compound, symmetry, system, functional, volume [Å³ per atom], measured
SrCrF6, "R-3m, rhombohedral", -, vdW-DF2, 13.3, volume = 12.52 Å³/atom (diffraction)
In6TeSe2S3, P3m1, -3% uniaxial strain along [11-20], PET-OMat-S+D3(BJ) (machine-learned potential), 28.2, -